Simulation summary

Q: What does PBE give for a (11-20) film of InBP2 (about 7 Å thick (on the ordered crystal's own axes), with N for the outermost P)?
A: The electron affinity χ is 3.80 eV.

Task: estimate the PBEsol result for Zn2SSe in P3m1.
Answer: calculated largest energy gap near the Fermi level 1.471 eV and calculated HOMO-LUMO energy gap ΔE_HL 1.471 eV

Q: What does r²SCAN give for the P_S defect (site 2 of 5) in monoclinic ordered Hg0.4Zn0.6S in Cm, monoclinic (1 of 15 replaced)?
A: The length of lattice vector a is 6.790 Å, the lattice parameter b is 3.920 Å, the c lattice constant is 16.64 Å, the average of the 4 shortest interatomic distances from the doping site is 2.322 Å and the ΔV/V (per-atom volumes) is -0.144 %.

Task: estimate the PBE result for ZrOS in P213.
Answer: incompressibility 131 GPa

Q: What does WC give for the neutral C_i defect in orthorhombic silicon carbide in Imm2, orthorhombic (-3% biaxial strain in the (110) plane, 32-atom supercell) (remark: doubtful: the moment doesn't fit the electron count, so bands are partly filled on this k-mesh)?
A: The net spin magnetic moment per cell is 1.47 Bohr magnetons and the largest atomic spin magnetic moment is 0.358 Bohr magnetons.

Q: What does PBEsol give for a slab model of the (010) surface of calcium fluoride (around 7 angstroms thick, outermost fluorine swapped out for hydrogen)?
A: The thickness between the outermost atoms is 6.132 Å and the distance from a substituent to the closest unsubstituted atom of the slab is 2.255 Å.

Task: estimate the PBE+D3(BJ) result for the Bi_Se defect (next to 3 Mo) in monoclinic WMo3S5Se3 in Pm, monoclinic (1 of 6 replaced).
Answer: substitutional energy 1.99 eV

As measured, AlTaO4 (Pbcn) has a volume of 10.06 Å³/atom (diffraction).
Q: What does MACE-MPA-0+D3(BJ) (machine-learned potential) give for alumotantite (aluminum tantalate)?
A: The mean atomic volume is 10.2 Å^3/atom.

Q: What does r²SCAN give for a freestanding sheet of rhombohedral InGaSSe in R3m, rhombohedral (3 layers thick) (remark: doubtful)?
A: The ionization potential is 5.30 eV.

In experiments on In (I4/mmm), the vacancy formation energy is 0.57 eV.
Q: What does LDA give for a neutral In vacancy in In in R-3m (27-atom cell, from the pure elements) (remark: doubtful)?
A: The formation energy E_f is 0.49 eV.

Q: What does r²SCAN give for the orthorhombic MgGeO2 (001) surface in Pnma, orthorhombic (15.1 Å thick)?
A: The γ_surf is 0.52 J/m2.

Task: estimate the LDA (VWN) result for a freestanding sheet of trigonal SnSTe in P3m1, trigonal (4 layers thick).
Answer: mean density of states in a window of roughly ±0.2 eV centred on E_F 0.353 states/eV per atom